First-principles data

Task: estimate the HSE06 result for a neutral Mg-on-Cd antisite in MgCdF4 (space group P4/mmm) (24-atom cell).
Answer: calculated widest gap near the Fermi level 6.208 eV and calculated gap between filled and empty levels 6.208 eV

Task: estimate the r2SCAN result for WNb4CN4 (space group P3m1).
Answer: density of states within about 0.4 eV of the Fermi level 0.204 states/eV per atom

Q: What does PBE+D3(BJ) give for Hf2VS6 (hafnium vanadium sulfide) (space group C2/m)?
A: The magnetic moment is 0.11 μB/atom.

Task: estimate the PBE result for the (001) facet of MoPt2-type Pt2V (12.6-Å-thick slab).
Answer: work function 5.24 eV

Q: What does PBEsol+D3(BJ) give for Al-site Ga (Ga_{Al}) in ordered In0.5Al0.5P (space group P-4m2) (1 out of 8) (remark: doubtful: it includes the strain energy of another functional's geometry)?
A: The substitution energy is 0.38 eV.

Q: What does RPBE give for the (010) surface of TiSi2 (space group Immm) (5.1 Å film) (remark: doubtful: it includes the strain energy of another functional's geometry)?
A: The surface energy is 1.68 J/m2.

Q: What does LDA (VWN) give for the (111) surface of W (space group Im-3m) (14.6 Å film)?
A: The density of states within about 0.2 eV of the Fermi level is 0.447 states/eV per atom.

Q: What does PBEsol give for ordered W0.5Mo0.5N (space group P-3m1)?
A: The density of states within about 0.4 eV of the Fermi level is 0.445 states/eV per atom.

Task: estimate the HSE06 result for a 2D sheet of ordered Mo0.5W0.5S2 (space group C2/m) (3L).
Answer: calculated band gap 1.57 eV
In experiments on Mo0.5W0.5S2 (alloy, P63/mmc), the band gap is 2.2 eV (1 layer, 300 K, scanning tunnelling spectroscopy).

Q: What does PBE give for In2AsN (space group P-4m2)?
A: The highest zone-centre vibration of the computed cell is 405.2 cm⁻¹ and the energy of mixing from InAs and InN in the F-43m structure is 198.0 meV/atom.

Q: What does MACE-MPA-0 (machine-learned potential) give for ZrHO (space group F-43m)?
A: The volume is 10.3 Å³/atom.

Q: What does PW91 give for the (110) facet of zinc-blende gallium phosphide (space group F-43m) (11.5-Å-thick slab)?
A: The ionization potential is 5.40 eV.
As measured, it has an ionisation energy of 6.01 eV ((110) face).

Q: What does LDA give for a 2D sheet of alpha-lead(II) oxide (3L)?
A: The electron affinity is 2.83 eV.

Task: estimate the LDA result for a sheet of SbBr3 (space group R-3) (3 layers).
Answer: electron affinity 4.36 eV

Task: estimate the PBE result for shandite-type Ni3Sn2S2 (space group R-3m).
Answer: lattice constant a 5.555 Å and lattice constant c 13.22 Å
When Ni3Sn2S2 (R-3m) is measured, a = 5.461, c = 13.188 Å.

Task: estimate the PET-OMAD-S (machine-learned potential) result for YSc2Al2N5 (yttrium scandium aluminum nitride) (space group R3m).
Answer: bulk modulus 202 GPa